First-principles data

| Compound | Space group | Case | experiment | Functional | Remark | Result |
|---|---|---|---|---|---|---|
| monoclinic FeMnNi<sub>3</sub>Pt<sub>3</sub> | C2/m | - | - | r²SCAN | - | polycrystalline longitudinal sound velocity 5.034 km s⁻¹; polycrystalline shear wave velocity 2.731 km s⁻¹; θ<sub>D</sub> from elastic constants 384.8 K |
| W2Zr3N5 | P-6m2 | - | - | PET-OMat-S (machine-learned potential) | without LO-TO splitting | maximum zone-center phonon frequency (no LO-TO splitting) 583 cm⁻¹ |
| In3Al5Sb7As | R3m | - | - | r²SCAN | - | density 4.754 g/cm^3; mean nearest-neighbor separation 2.666 Å; a-axis lattice constant 4.426 Å; c-axis lattice parameter 86.89 Å; mean distance d<sub>avg</sub> of the 4 nearest atoms from the In site 2.786 Å |
| Ge2TeS3 | C2 | +0.5% uniaxial strain along [010] | - | r²SCAN | - | atomic volume 27.5 Å^3/atom |
| HgCr2O4 | I41/amd | -3% biaxial strain in the (100) plane | unstrained HgCr2O4 (cubic F, Fd-3m): density = 7540 kg/m³ | r²SCAN | - | c-axis lattice parameter 8.364 Å; density 7.705 g/cm^3; mean nearest-neighbor separation 2.007 Å; minimum distance from Hg to its nearest neighbors 2.161 Å; first-shell Hg bond distance (max.) 2.181 Å; perpendicular strain ε<sub>⊥</sub> along the (100) normal 3.235 % |
| tetragonal AlHf<sub>5</sub>Zn<sub>4</sub> | P4/mmm | - | - | LDA+SOC | - | average DOS within approximately ±0.2 eV of the Fermi level 0.507 states/eV per atom |
| triclinic Mg<sub>2</sub>O<sub>7</sub>V<sub>2</sub> | - | +1% strain along the [010] axis, no transverse cell relaxation | - | LDA | - | calculated E<sub>gap</sub> 2.92 eV |
| orthorhombic AgHg<sub>2</sub>InSe<sub>4</sub> | Ama2 | - | - | PBE0 | doubtful: it includes the strain energy of another functional's geometry | ΔE vs. I-42m order 11.24 meV atom⁻¹ |
| BaBi2O4 | Cmcm | - | - | GGA-PBEsol | - | heat of formation -1.69 eV/atom |
| tetragonal CoCu<sub>4</sub>Ru<sub>3</sub> | P4mm | - | - | GGA-PBEsol | - | average DOS within approximately ±0.2 eV of the Fermi level 0.786 states/eV per atom |
| La4TiPS2 | P2/m | - | - | r2SCAN+D3(BJ) | - | total magnetic moment per atom 0.44 μB/atom |
| rhombohedral GeI<sub>2</sub>La<sub>2</sub> | R-3m | - | volume = 37.51 Å³/atom (diffraction) | PET-OMat-S+D3(BJ) (machine-learned potential) | - | atomic volume 36.4 Å^3/atom |
| trigonal As<sub>6</sub>BiRb<sub>3</sub>Se<sub>12</sub> | P-3 | - | - | HSE | - | density 4.303 g/cm^3; mean nearest-neighbor separation 2.575 Å; a-axis lattice constant 9.961 Å; c-axis lattice parameter 8.365 Å; average distance from the Rb site to the atoms in its nearest-neighbour shell 3.850 Å |
| RuCu2Al3 | P-3m1 | - | - | BEEF-vdW | - | K<sub>0</sub> 142 GPa |
| TiFeIrZn | F-43m | spins tetrahedral | - | HSE | - | calculated E<sub>gap</sub> 0.00 eV |
| IrCoRhAl4 | Amm2 | +1% biaxial strain in the (001) plane | - | BEEF-vdW | - | atomic volume 14.7 Å^3/atom |
| cubic Mn<sub>4</sub>N | Pm-3m | under biaxial strain of -1.5% in the (110) plane | unstrained Mn4N (Pm-3m): volume = 11.57 Å³/atom (diffraction) | GGA-PBEsol | doubtful | atomic volume 9.8 Å^3/atom |
| GeTiO3 | Amm2 | - | - | LDA | doubtful: it includes the strain energy of another functional's geometry | heat of formation -2.46 eV/atom |
| rhombohedral Hg<sub>2</sub>Mg<sub>2</sub>STe<sub>3</sub> | R3m | keeping the Cd<sub>2</sub>Hg<sub>2</sub>STe<sub>3</sub> lattice | - | r²SCAN | - | mean nearest-neighbor separation 2.711 Å; mean distance d<sub>avg</sub> of the 4 nearest atoms from the Mg site 2.758 Å |
| orthorhombic In<sub>7</sub>Zn<sub>5</sub> | Pmm2 | keeping the In<sub>7</sub>Sn<sub>5</sub> lattice | - | GGA-PBEsol | doubtful | average DOS within approximately ±0.4 eV of the Fermi level 0.453 states/eV per atom |
| orthorhombic Ge<sub>4</sub>HfNb<sub>4</sub>Ti<sub>2</sub>Zr | Amm2 | under 16 GPa pressure | - | HSE | - | average DOS within approximately ±0.4 eV of the Fermi level 0.362 states/eV per atom |
| orthorhombic Cu<sub>5</sub>Ni<sub>3</sub> | Cmmm | - | - | EAM (force field) | - | K<sub>0</sub> 129 GPa |
| tetragonal CuTe<sub>2</sub>Tl | P-4m2 | - | - | rSCAN | - | atomic volume 31.4 Å^3/atom |
| MgCd3Ta2Pd18 | I4mm | - | - | HSE12s | - | calculated E<sub>gap</sub> 0.00 eV |
| K5HF4 | R-3m | - | - | PET-MAD-S 1.6 (machine-learned potential) | without LO-TO splitting | maximum zone-center phonon frequency (no LO-TO splitting) 810 cm⁻¹ |
| monoclinic CrO<sub>4</sub>Zn<sub>2</sub> | C2/c | keeping the Zn<sub>2</sub>WO<sub>4</sub> lattice | - | N12 | - | total magnetic moment per atom 0.29 μB/atom |
| hexagonal Bi<sub>2</sub>FeTa<sub>6</sub> | P-62m | - | - | LDA | - | average DOS within approximately ±0.2 eV of the Fermi level 0.686 states/eV per atom |
| orthorhombic Ga<sub>5</sub>N<sub>6</sub>Sc | Pmm2 | - | - | MGGAC | - | calculated E<sub>gap</sub> 2.64 eV |
| monoclinic AgClGa<sub>2</sub>S<sub>3</sub> | Cm | - | - | SCAN | - | calculated minimum direct band gap 1.813 eV |
| V11Fe | Immm | - | - | GGA-PBEsol | - | lowest optical phonon frequency at Γ (imaginary shown as negative) 145.2 cm⁻¹ |
| orthorhombic C<sub>14</sub>H<sub>9</sub>I | Pnma | under 6 GPa pressure | - | r2SCAN+D3(BJ) | without LO-TO splitting | maximum zone-center phonon frequency (no LO-TO splitting) 3252 cm⁻¹ |
| cubic Mo<sub>15</sub>Ti | Pm-3m | - | - | GGA-PBEsol | - | polycrystalline longitudinal sound velocity 6.597 km s⁻¹; polycrystalline shear wave velocity 3.528 km s⁻¹; θ<sub>D</sub> from elastic constants 472.8 K |